First-principles data

According to MACE-MPA-0 (machine-learned potential), LiTiPtAl (F-43m) has an isotropic aggregate V$_{P}$ of 5.702 km/s, an isotropic aggregate V$_{S}$ of 3.218 km/s and a Debye temperature from elastic constants of 437.5 K.

According to SevenNet-l3i5 (machine-learned potential), rhombohedral RbAg$_{2}$RhF$_{6}$ (R$\bar{3}$, no. 148) has an atomic volume of 17.6 Å3/atom.

According to r²SCAN, Ca3Te2Se (Immm) has a hole conductivity effective mass (directional harmonic mean) of 0.378 mₑ.

At the PBEsol level, Rb2GaAlO4 (I-4) shows a hole conductivity effective mass (directional harmonic mean) of 2.395 mₑ, a VRH shear modulus G of 30.60 GPa, a Young's modulus (Voigt–Reuss–Hill average) of 80.30 GPa, an elastic constant C$_{11}$ of 147.4 GPa and an elastic constant C$_{12}$ of 34.63 GPa.

According to r2SCAN+SOC, WTaMo4 (Cmmm) has a near-Fermi-level density of states (DOS, window half-width ≈ 0.2 eV) of 0.449 states/eV per atom.

At the PBEsol level, orthorhombic WRu$_{4}$Al$_{3}$ (Pmmm, no. 47) shows an atomic volume of 13.6 Å3/atom.

At the r²SCAN level, triclinic ZnPbSn$_{2}$P$_{3}$Sb (P1, no. 1) (under biaxial strain of -1% in the (100) plane) shows a distance from Pb to its farthest first-shell neighbor of 2.965 angstrom and a strain perpendicular to the (100) plane of 1.338 %.

At the HISS level, triclinic Li$_{2}$InAlS$_{2}$Se$_{2}$ (P1, no. 1) shows a bulk modulus B$_{0}$ of 43 GPa.

At the DD-RSH-CAM level, CsRbAlInO4 (P2/m) shows a calculated band gap E$_{g}$ of 5.33 eV.

At the r²SCAN level, monoclinic Si$_{2}$GeO$_{6}$ (Cm, no. 8) shows an avg. distance from Ge to its 6 NNs of 1.873 angstrom and an avg. distance from Si to its 6 NNs of 1.794 angstrom.

At the rVV10 level, hexagonal TiS (P$\bar{6}$m2, no. 187) shows an atomic volume of 15.3 Å3/atom. In experiments on TiS (R-3m), the volume is 14.86 Å³/atom (diffraction).

According to r²SCAN, rhombohedral BaPdAgZn (R3m, no. 160) has a calculated band gap E$_{g}$ of 0.00 eV.

According to AM05, cubic Cs$_{2}$LiGaCl$_{6}$ (Fm$\bar{3}$m, no. 225) (1 GPa) has an average electronic part of the relative permittivity of 3.257, an isotropically averaged refractive index n(λ → ∞) of 1.805 and an extraordinary minus ordinary refractive index of 0.000.

At the HSE06 level, tetragonal VW$_{2}$B$_{2}$ (P4/mbm, no. 127) (remark: without LO-TO splitting) shows a highest phonon wavenumber at q = 0 (without LO–TO splitting) of 697 1/cm.

At the PET-OMat-S (machine-learned potential) level, orthorhombic V$_{3}$Pt$_{5}$ (Amm2, no. 38) (remark: without LO-TO splitting) shows a highest phonon wavenumber at q = 0 (without LO–TO splitting) of 240 1/cm.

At the HSE06 level, TlInBi2O8 (C2/m) shows an electron effective mass of 0.34 mₑ.

At the HSE06 level, orthorhombic CuGaSTe (I2$_{1}$2$_{1}$2$_{1}$, no. 24) shows an atomic volume of 23.0 Å3/atom.

According to PBEsol, orthorhombic TiTaRu$_{2}$ (Cmcm, no. 63) has a VRH shear modulus G of 80.02 GPa, a Young's modulus (Voigt–Reuss–Hill average) of 217.2 GPa, a Hill-averaged Poisson ratio of 0.357, an isotropic aggregate V$_{P}$ of 5.463 km/s, an isotropic aggregate V$_{S}$ of 2.575 km/s and a Debye temperature from elastic constants of 351.2 K.

At the PET-OMat-S (machine-learned potential) level, monoclinic Mg$_{5}$CdSe$_{6}$ (Cm, no. 8) shows an atomic volume of 27.4 Å3/atom.

At the LDA level, ZrNb3Al2C2 (P3m1) shows a near-Fermi-level density of states (DOS, window half-width ≈ 0.2 eV) of 0.399 states/eV per atom.

At the PBEsol level, trigonal CsPbO$_{6}$I (P312, no. 149) shows a calculated band gap E$_{g}$ of 1.61 eV.

At the PBEsol level, GaScIn2N4 (Cm) (+2% biaxial strain in the (100) plane) (remark: without LO-TO splitting) shows a highest phonon wavenumber at q = 0 (without LO–TO splitting) of 574 1/cm.

According to rev-vdW-DF2, rhombohedral TlAlNAs (R3m, no. 160) (remark: doubtful: it includes the strain energy of another functional's geometry) has a heat of formation of -0.05 eV per atom.

According to PBEsol+SOC, monoclinic Ni$_{4}$Ag (C2/m, no. 12) has a near-Fermi-level density of states (DOS, window half-width ≈ 0.4 eV) of 1.406 states/eV per atom, a largest single-site spin moment (m$_{max}$) of 0.658 Bohr magnetons and a magnitude of the largest atomic orbital magnetic moment of 0.054 Bohr magnetons.